First-principles data

MnPS3 (space group C2/m), ε_biax = +0.8% in the (001) plane by rev-vdW-DF2 => calculated E_gap 1.0 eV; vs experimental value: unstrained MnPS3 (C2/m): optical gap 2.94 eV (with localised transitions between d levels at lower energies, at 5 K)
ordered CdS0.5Se0.5 (space group P3m1), under uniaxial strain of +0.75% in the [0001] direction by Stillinger-Weber (force field) (remark: without LO-TO splitting) => ω_max(Γ) 362 cm^-1
ordered GaP0.5As0.5 (space group F-43m) by r2SCAN (remark: doubtful: it includes the strain energy of another functional's geometry) => ΔE vs. P-4m2 order 1.407 meV per atom
W2MoO9 (space group Cmmm), shear strain of +2.25% between the [001] and [100] directions by PBEsol (remark: doubtful: the gap is so narrow that the bands may be inverted) => average electron effective mass 0.22 mₑ
cubic Laves phase YIr2, ε_biax = -1.5% in the (001) plane by PBEsol (remark: without LO-TO splitting) => ω_max(Γ) 234 cm^-1
ordered HfBr1.5Cl1.5 (space group Cm) by optB88-vdW => average DOS within approximately ±0.2 eV of the Fermi level 0.670 states/eV per atom
cristobalite-like BPO4, (001) biaxial strain, ε∥ = +2.25%, ε⊥ = 0 by MACE-MPA-0+D3(BJ) (machine-learned potential) => minimum optical phonon frequency ω_min at the Γ point (imaginary modes negative) 207.4 cm^-1
cotunnite HfO2 by PBE0@PBE => calculated E_gap 5.9 eV; vs experimental value: HfO2 (phase not stated): band gap 5.9 eV